Ga2Te5 (space group I4/m) | r²SCAN+rVV10, averaged at 300 K | average effective mass of holes 0.49 m_0
CsF6HfNa (space group No. 62) | r²SCAN+rVV10 | magnetic moment per atom 0.00 μB/atom
AlIrLiPt (space group No. 216) | GGA-PBEsol | square-wire resistivity ρ (w = 8 nm, T = 300 K, SOC included) 14.5 uOhm cm
NiMn4S5 (space group I4/m) | r²SCAN+rVV10 | hole effective mass in the heaviest direction 0.48 m_0 | vertical energy spacing from the valence band edge to the next band below 0.01 eV | minimum interband spacing to the next-higher band over near-edge electron states 0.01 eV | minimum splitting between the top two valence bands near the VBM 0.01 eV
BaAl2Si2 (space group I4/mmm) | r²SCAN | lowest principal value of ρe-ph at 300 K from the r2SCAN functional 31.96 uOhm cm
strontium hydride iodide (SrHI) (space group No. 129), gap: HSE06, wavelength: 532, thickness: 500 | r²SCAN with independent particles and HSE06's gap, at long wavelengths | independent-particle refractive index in the long-wavelength limit 1.96 | static birefringence Δn (IPA) 0.018
CaIn2Ni (space group No. 63) | r²SCAN | total solar absorptance of a smooth, flat surface 41 % | localised surface plasmon Q factor (−ε1/ε2) for 633 nm light 0.00 | R(633 nm) 48 % | visible light transmittance of a film 10 nm thick 26 % | reflectivity difference ΔR between polarisations at λ = 633 nm 17 points | mean imaginary relative permittivity ε″ due to interband transitions in the 800–2500 nm range 26.7
Br9Cs3Sn2 (space group No. 164) | HSE | theoretical Eg (direct) 0.92 eV
sodium monogermanide (NaGe) (space group No. 15) | r²SCAN | magnetic moment per atom 0.00 μB/atom
cesium fluoborate (CsBF4) (space group No. 85) | r²SCAN | enthalpy of formation -3.25 eV/atom [experiment: CsBF4 (Pnma): formation enthalpy -1888 kJ/mol, or -3.261 eV/atom (298.15 K, National Bureau of Standards critical evaluation of thermochemical measurements)]
Cu2GaZn (space group No. 225) | GGA-PBEsol | density 8.63 g/cm³ | N(EF) 0.18 per eV per atom
LaCo5P3 (space group Cmcm) | r²SCAN | maximum local magnetic moment 0.92 μB | net magnetization 0.32 T | abs((N_↑ − N_↓)/(N_↑ + N_↓)) at EF 32 %
KTl2 (space group No. 194) | r²SCAN, from the optical spectrum | plasma frequency of the conduction electrons 4.35 eV
AlGaN2 (space group No. 156) | r²SCAN | enthalpy of formation -1.14 eV/atom
isokite (CaFMgO4P) | r²SCAN | density 3.26 g/cm³ | decomposition energy ΔEd (compound minus competing phases) -6 meV/atom | cohesive energy (E_coh) 5.66 eV/atom [experiment: density 3.32 g/cm³ (isokite, natural mineral, about 1.6 wt% SrO)]
Cu3Au-type Ir3Nb | phonons alone in PBEsol, at 300 K | electron MFP at 300 K 19.1 nm